Calculated properties

compound  symmetry  case  measured  theory  remark  result
Co2PdNi2  I4mm  (110) surface, 5.3 Å film  -  r2SCAN meta-GGA  doubtful: it includes the strain energy of another functional's geometry  E_surf 2.1 J/m²
Nb₂TaP₃  No. 8  neutral niobium monovacancy (site 2 of 4), 36-atom cell  -  WC  doubtful  total spin moment per cell 0.014 μ_B; maximum atom-resolved spin moment 0.002 μ_B
Zn₂MgO₃  No. 36  aluminum substitutional on zinc (site 2 of 2), 1 in 8  -  r²SCAN+rVV10  doubtful: it includes the strain energy of another functional's geometry  ΔE_sub -2.3 eV
cadmium telluride (CdTe)  -  -  band gap 1.5 eV (single crystal, 300 K, photoacoustic absorption edge)  PBE0@PBE  -  computed bandgap energy 2.2 eV
Pt2Mo-type MoNi2  Immm  (110) surface, 4.2 Å film  -  MACE-MPA-0 (machine-learned potential)  -  E_surf 2.0 J/m²
Sc₂AsPO₈  No. 119  -  -  SevenNet-l3i5 (machine-learned potential)  -  vt (polycrystal) 4.181 km s⁻¹; Debye temperature (elastic) 617.1 K
Ge₂Si₅C  No. 82  -  -  r2SCAN meta-GGA  -  a-axis lattice constant 5.224 Å; unit-cell edge length c 10.32 Å
rhombohedral AlBiO₃  -  -  -  DFT (PBEsol)  -  computed bandgap energy 2.8 eV
SnHfS₄(110) surface  No. 74  10.3 Å film  -  HSE06@PBE  -  ionisation energy 6.8 eV
kieserite-type MgH₂SeO₅  -  gallium substitutional on magnesium, 1 in 4  -  DFT (PBEsol)  -  computed largest energy gap near the Fermi level 2.972 eV; computed HOMO-LUMO gap 0.000 eV
GeBiSbSe4  R3m  sheet, 1 layer  -  rev-vdW-DF2  -  avg. NN distance rNN 2.805 Å; vertical distance between the top and bottom atoms 10.60 Å; a-axis lattice constant 4.029 Å
In4NP2As  R3m  (11-20) surface, 4.0 Å film  -  RPBE  -  ionisation energy 5.2 eV
manganese phosphorus trisulfide (MnPS₃)  No. 12  2D sheet, 1 layer  -  rVV10  not the ground state  conduction band minimum below the vacuum level 5.3 eV
ZrCrO₃  No. 62  -  -  DFT (PBEsol)  not the ground state  maximum atom-resolved spin moment 2.923 μ_B
MnBi2Te4  R-3m  -  -  PBE+D3(BJ)  -  conduction-band effective mass 0.77 m_0
BiSb₃Se₂Te₄  No. 160  -  -  PET-MAD-S 1.6+D3(BJ) (machine-learned potential)  -  bulk modulus B 34 GPa
RbO3Cl  R3m  neutral O vacancy, 35-atom cell, from the pure elements  -  SevenNet-0 (machine-learned potential)  -  energy of formation 0.8 eV
GaAlCdTe₄  No. 82  -  -  DFT (PBEsol)  -  C33 48.14 GPa; C44 25.41 GPa; largest normal-mode wavenumber at the simulation cell's Brillouin-zone center 325.3 cm⁻¹; ΔE_mix vs. I-4 CdAl₂Te₄ and I-4 CdGa₂Te₄ 2.462 meV per atom; polycrystalline Poisson's ratio ν (Hill average) 0.260; polycrystalline P-wave velocity 3.139 km s⁻¹
KO₃Br(11-20) surface  No. 160  9.1 Å film  -  HSE06@PBE  -  computed Eg^dir 5.787 eV
Hg₇S₂Te₅  No. 8  -  -  r2SCAN meta-GGA  -  a-axis lattice constant 19.54 Å; b 4.537 Å; unit-cell edge length c 11.07 Å; crystallographic density Dx 7.665 g/cm3; avg. NN distance rNN 2.704 Å; β (conventional cell) 111.6 deg
B33 NiZr(110) surface  No. 63  9.4 Å film  -  DFT (PBE)  -  DOS within ~0.2 eV of EF 0.861 states/eV per atom
ScSbSeTe₂  No. 160  2D sheet, 1 layer  -  PBE+D3(BJ)  doubtful  conduction band minimum below the vacuum level 4.8 eV
Ta₃MnLiNaO₈  No. 160  -  -  DFT (PBE)  doubtful: it includes the strain energy of another functional's geometry  heat of formation -2.2 eV atom⁻¹
NbTi₂HfN₄  No. 156  molybdenum substitutional on titanium (site 1 of 2), 1 in 8  -  DFT (PBE)  -  ΔE_sub 2.6 eV